First-principles data

Calculations on crednerite CuMnO2 with r²SCAN+U yield a volume of 11.6 Å³ per atom. In the lab, CuMnO2 (C2/m) shows a volume of 11.38 Å³/atom (diffraction).
Calculations on Cu6 P5 Sr2 (I4/mmm, tetragonal) with DFT-PBEsol yield a volume of 15.3 Å³ per atom. Measurements on it find a volume of 16.06 Å³/atom (293 K, diffraction).